compound & symmetry & system & method & result & measured \\
\hline
GeSiS4 & I-4 & -1.5% uniaxial strain along [001] & PET-OMat-S (machine-learned potential) & volume 24 Å³/atom & - \\
monoclinic AlInNSb & Cm & - & rVV10 & energy of formation -0.2 eV/atom & - \\
trigonal ZnHg2S3 & P3m1 & - & GGA-PBE & density 6.326 g/cm³; mean distance to the nearest neighbour 2.472 Å; lattice constant a 4.099 Å; lattice constant c 10.15 Å; mean distance from the Hg site to its 4 nearest neighbours 2.569 Å & - \\
tetragonal Sn2Ni2La & I4/mmm & under an applied pressure of 4 GPa & MACE-MPA-0 (machine-learned potential) & volume 20 Å³/atom & - \\
AsSbSTe2 & R3m & at 2 GPa & PBE+D3(BJ) & volume 25 Å³/atom & - \\
Ga2SeTe2 & - & free-standing 2D crystal & r²SCAN & work function 5.3 eV & - \\
Cs2GeF6 & Fm-3m & - & GGA-PBEsol & energy of formation -2.8 eV/atom & - \\
orthorhombic ZnSb & - & +2% uniaxial deformation along [100] & HSE06 & theoretical smallest direct gap 0.925 eV & - \\
dhcp Co & - & - & PW91 & density of states within about 0.2 eV of the Fermi level 0.883 states/eV per atom; mean Fermi velocity 3.289 10⁵ m/s; spin polarisation near the Fermi level -64.65 %; largest spin moment on one atom 1.673 μB & Co (phase not stated): ordered moment = 1.71 μB (for Co, spin moment, 3d plus 4s, neutron diffraction) \\
TiO2 & Fd-3m & - & GGA-PBEsol & volume 24 Å³/atom & TiO2 (P42/mnm): volume = 10.41 Å³/atom (diffraction) \\
tetragonal ordered Zr0.5Ti0.5N & P4/mmm & - & LDA & density 6.617 g/cm³; mean distance to the nearest neighbour 2.181 Å; lattice constant a 3.100 Å; lattice constant c 4.363 Å; shortest distance from Ti to another atom 2.181 Å & - \\
orthorhombic Au3Na4 & Cmmm & - & MACE-MPA-0 (machine-learned potential) & volume 22 Å³/atom & - \\
zinc-blende Si0.5Ge0.5 & - & - & r²SCAN & shear modulus (Hill average) 63.19 GPa; Young's modulus (Hill average) 152.2 GPa; elastic constant C11 149.2 GPa; elastic constant C12 54.07 GPa; elastic constant C44 76.40 GPa & - \\
MoAg & Cmmm & - & LDA & energy of formation 0.4 eV/atom & - \\
TiS2 & - & free-standing 2D crystal & CHGNet 0.3.0 (machine-learned potential) & mean in-plane Young's modulus of the sheet 55.83 N/m & - \\
tetragonal TiNbCSi & P4/mmm & - & r²SCAN & density of states within about 0.2 eV of the Fermi level 0.429 states/eV per atom; mean Fermi velocity 5.234 10⁵ m/s & - \\